First-principles data

| crystal | symmetry | functional | volume [Å³ per atom] | experimental value |
|---|---|---|---|---|
| Bi<sub>17</sub>GdTe<sub>17</sub>Se<sub>18</sub>S | P1, No. 1 | r2SCAN+rVV10 | 31.4 | - |
| BiNbO<sub>4</sub> (bismuth orthoniobate) | C2/c, No. 15 | DFT-r2SCAN | 13.2 | BiNbO4 (P-1): volume = 13.55 Å³/atom (diffraction) |
| scandium aluminum nitride (Sc<sub>8</sub>Al<sub>5</sub>N<sub>4</sub>) | P6<sub>3</sub>/m, No. 176 | DFT-r2SCAN | 15.8 | - |
| zinc tungsten nitride (ZnWN<sub>2</sub>) | R3m, No. 160 | DFT-r2SCAN | 10.6 | - |